{"formula": "Rb₂SeBr₄", "sg": "I4/mmm, tetragonal", "case": "+2% biaxial strain in the (110) plane, other dimensions held", "xc": "rSCAN", "theoretical electronic band gap [eV]": 2.1}
{"formula": "Hf₄ON", "sg": "Cmmm, orthorhombic", "xc": "LDA (VWN)", "theoretical electronic band gap [eV]": 0.0}
{"formula": "GeO₂", "sg": "P2₁/c, monoclinic", "case": "on the lattice of TiO2", "xc": "DD-RSH-CAM", "theoretical electronic band gap [eV]": 4.2, "observed": "unstrained GeO2 (rutile, P42/mnm): band gap 4.6 eV (single crystal, spectroscopic ellipsometry)"}
{"formula": "ZnCu₃O₄", "sg": "Pm3̄m, cubic", "xc": "HSE06+D3(BJ)", "theoretical electronic band gap [eV]": 0.0}
{"formula": "Al5P2AsSb2", "sg": "I-4m2", "xc": "AM05+SOC", "theoretical electronic band gap [eV]": 0.6}
{"formula": "Ga₂Al₅P₄Sb₃", "sg": "R3m, rhombohedral", "xc": "r2SCANh", "theoretical electronic band gap [eV]": 0.6}
{"formula": "RbRhSe₂", "sg": "R3m, rhombohedral", "case": "on the lattice of RbRhS2", "xc": "HSE06", "theoretical electronic band gap [eV]": 1.9}
{"formula": "NiSbAs", "sg": "Pmn2₁, orthorhombic", "xc": "PBEsol", "theoretical electronic band gap [eV]": 0.0}
{"formula": "InAlNSb", "sg": "R3m, rhombohedral", "xc": "rev-vdW-DF2", "theoretical electronic band gap [eV]": 0.0}
{"formula": "MoCu4", "sg": "R-3m", "xc": "BEEF-vdW", "theoretical electronic band gap [eV]": 0.0}
{"formula": "Cs₂AgRhCl₆", "sg": "Fm3̄m, cubic", "xc": "WC", "theoretical electronic band gap [eV]": 0.4}
{"formula": "MgCdSe2", "sg": "Cm", "xc": "optB88-vdW", "theoretical electronic band gap [eV]": 1.6}